crystal & symmetry & system & method & result & lab value \\
\hline
CSe₂ (carbon diselenide) & Cmce & - & r²SCAN+rVV10 & cell parameter a 6.565 Å; cell length b 5.804 Å; density 3.319 g/cm³; mean distance to the closest neighbouring atom 1.697 Å; shortest C nearest-neighbor distance 1.697 Å & - \\
hexagonal Mn₃Sn & - & at 2 GPa & DFT-r2SCAN & cell parameter a 5.698 Å; c 4.562 Å; density 7.341 g/cm³; mean distance to the closest neighbouring atom 2.803 Å & Mn3Sn (Ni3Sn (D0_19) type, P63/mmc) at ambient pressure: a = 5.674, c = 4.537 Å (Sn-saturated at 475-635 C, X-ray diffraction) \\
Ti₃Mo & Immm & - & DFT-r2SCAN & cell parameter a 3.198 Å; cell length b 4.569 Å; c 9.119 Å; density 5.971 g/cm³; mean distance to the closest neighbouring atom 2.643 Å; shortest Mo nearest-neighbor distance 2.594 Å & - \\
Ag4CuIn3 & P3m1 & - & DFT-r2SCAN & cell parameter a 3.107 Å; c 18.18 Å; density 9.170 g/cm³; mean distance to the closest neighbouring atom 2.841 Å & - \\
KLaBr₄ & P4/mmm & - & DFT-HSE06 & cell parameter a 5.152 Å; c 7.838 Å; density 3.973 g/cm³; mean distance to the closest neighbouring atom 3.156 Å & - \\
C₅H₅ClIAs & P2₁/m & at 2 GPa & r²SCAN+D3(BJ) & cell parameter a 7.211 Å; cell length b 6.107 Å; c 8.318 Å; density 2.759 g/cm³; mean distance to the closest neighbouring atom 1.300 Å; shortest I–X distance (X in the first shell) 1.645 Å & - \\
C₇H₈S & P2₁ & - & HSE06+D3 & cell parameter a 5.579 Å; cell length b 4.927 Å; c 12.44 Å; density 1.219 g/cm³; mean distance to the closest neighbouring atom 1.136 Å; cell angle beta (conventional cell) 98.09 ° & - \\
Cr2BiTe6 & P-31m & no spin & DFT-PBEsol & cell parameter a 6.966 Å; c 5.750 Å; density 7.410 g/cm³; mean distance to the closest neighbouring atom 2.671 Å & - \\
Fe₃Al (triiron aluminide) & I4/mmm & - & DFT-PBEsol & cell parameter a 3.987 Å; c 11.40 Å; density 7.132 g/cm³; mean distance to the closest neighbouring atom 2.444 Å; shortest Al–X distance (X in the first shell) 2.439 Å; distance from Al to its farthest first-shell neighbor 2.462 Å & Fe3Al (DO3, Fm-3m): density = 6.72 g/cm³ (listed for Cr-containing Fe3Al (about 5% Cr, minor Mo, Nb, Zr, B)) \\
Pb₃Ti₂O₅F₄ & I4/mmm & at 8 GPa & DFT-r2SCAN & cell parameter a 3.862 Å; c 22.79 Å; density 8.532 g/cm³; mean distance to the closest neighbouring atom 2.136 Å; shortest O–X distance (X in the first shell) 1.914 Å; distance from O to its farthest first-shell neighbor 1.932 Å & - \\
Al₈P₅Sb₃ & Amm2 & - & DFT-HSE06 & cell parameter a 4.052 Å; cell length b 8.114 Å; c 22.87 Å; density 3.251 g/cm³; mean distance to the closest neighbouring atom 2.448 Å & - \\
guanajuatite (bismuth triselenide) & - & -1.5% [010] uniaxial strain & DFT-r2SCAN & cell parameter a 12.43 Å; cell length b 4.074 Å; c 11.68 Å; density 7.353 g/cm³; mean distance to the closest neighbouring atom 2.766 Å; shortest Se–X distance (X in the first shell) 2.716 Å & Bi2Se3 (Pnma): a = 11.83, b = 4.09, c = 11.62 Å (diffraction, on the paper's own axes); unstrained Bi2Se3 (R-3m): density = 7.66 g/cm³ \\
AuSbTe & C2/m & - & DFT-r2SCAN & cell parameter a 12.21 Å; cell length b 4.195 Å; c 7.009 Å; density 8.552 g/cm³; mean distance to the closest neighbouring atom 2.687 Å; cell angle beta (conventional cell) 105.0 ° & - \\
wurtzstannite copper zinc tin sulfide & - & at 8 GPa & DFT-HSE06 & cell parameter a 7.418 Å; cell length b 6.443 Å; c 6.165 Å; density 4.953 g/cm³; mean distance to the closest neighbouring atom 2.261 Å; shortest Zn–X distance (X in the first shell) 2.277 Å & Cu2ZnSnS4 (tetragonal, I-4) at ambient pressure: density = 4.6 g/cm³ \\
V₃Se₄ & P1̄ & +0.75% [001] uniaxial strain & DFT-PBEsol & cell parameter a 3.318 Å; cell length b 6.113 Å; c 6.751 Å; density 6.510 g/cm³; mean distance to the closest neighbouring atom 2.455 Å; shortest V–X distance (X in the first shell) 2.411 Å & - \\
YRuPO & P4/nmm & - & DFT-r2SCAN & cell parameter a 3.964 Å; c 7.934 Å; density 6.311 g/cm³; mean distance to the closest neighbouring atom 2.278 Å; shortest Ru–X distance (X in the first shell) 2.308 Å; distance from Ru to its farthest first-shell neighbor 2.308 Å & - \\